Ag5F (No. 65) by r2SCAN -> E_form -0.3 eV per atom
V2BaO6 (No. 21) by r2SCAN -> ∂Eg/∂p -16.6 meV/GPa, calculated volumetric deformation potential of the energy gap 0.93 eV, calculated change in the smallest direct energy gap per unit volumetric strain 0.67 eV, hydrostatic bulk modulus 56.0 GPa [measured: bulk modulus 50 GPa (powder X-ray diffraction in a diamond anvil cell below 4 GPa)]
Ra4PbS5 (I4) by HSE06 -> calculated Eg (direct) 3.44 eV, calculated band gap with SOC 3.06 eV, calculated smallest same-k valence-to-conduction gap with SOC 3.07 eV
Rb2Np2O7 (Imma) by r2SCAN -> conduction-band effective mass 3.60 m0
Co4LuBaO7 (No. 9) by r²SCAN+U -> mean Bader atomic volume of barium 24.2 Å^3, mean Bader atomic volume of lutetium 11.8 Å^3, mean Bader atomic volume of cobalt 10.5 Å^3, mean Bader atomic volume of oxygen 13.7 Å^3
Zr4InC2Te (P-6m2) by r2SCAN -> λ at the reflectance dip 420 nm, reflectance at the local minimum of the reflection spectrum 37 %
Ag3PtLa2 (No. 25) by r2SCAN -> nearest-neighbour Ag–Ag distance 2.70 Å, closest Pt–Ag contact distance 2.75 Å, closest La–Pt contact distance 3.06 Å, closest La–Ag contact distance 3.18 Å
C4H3CuI2N2 (No. 19) by r²SCAN+rVV10 -> 1s orbital population per H atom (occupied states) 0.6, mean energy of the filled hydrogen 1s states measured from the valence band edge -7.47 eV, 5p orbital population per I atom (occupied states) 5.2, mean energy of the filled iodine 5p states measured from the valence band edge -3.07 eV